crystal & space group & system & method & result & measured \\
\hline
monoclinic HfWO4 & P21, No. 4 & +1.5% shear strain between [100] and [010] & GGA-PBEsol & mean nearest-neighbour distance 2.047 angstrom; minimum first-shell distance around W 1.995 angstrom; maximum first-shell W–neighbour separation r_max 2.152 angstrom & - \\
SnSi6C7 & R3m & - & GFN1-xTB (tight binding) & m_e* 0.76 m_e & - \\
vanadium ditelluride & - & nanosheet & PW91 & work function φ 4.7 eV & - \\
trigonal AuCu5Sn6 & P-3m1, No. 164 & +1.5% uniaxial strain along [0001] & r²SCAN & average volume per atom 19 A^3/atom & - \\
tetragonal Ba3Pb2O7 & I4/mmm, No. 139 & - & LDA & m_e* 0.31 m_e & - \\
trigonal ordered Ta0.5Nb0.5C & P3m1, No. 156 & - & GGA-PBE & compression modulus 245 GPa & - \\
MnP-type nickel monosilicide & Pnma, No. 62 & - & GGA-PBE & mean density of states in a window of roughly ±0.2 eV centred on E_F 0.286 states/eV per atom & - \\
rhombohedral ordered Ge0.25Si0.75 & R3m, No. 160 & - & r²SCAN & calculated energy band gap 0.8 eV & - \\
monoclinic ordered Hf0.25Zr0.5Ti0.25Se2 & P2/m, No. 10 & - & r²SCAN & calculated lowest direct band-gap energy E_dir 0.422 eV & - \\
CrTi6C4Al & P-6m2 & - & PET-OMat-S (machine-learned potential) & ΔH_f -0.7 eV per atom & - \\
TiGe2 & P6/mmm & - & GGA-PBE & average volume per atom 17 A^3/atom & TiGe2 (Fddd): volume = 15.97 Å³/atom (diffraction) \\
rhombohedral Mn2Ni4HgSi & R-3m, No. 166 & - & GGA-PBEsol & calculated energy band gap 0.0 eV & - \\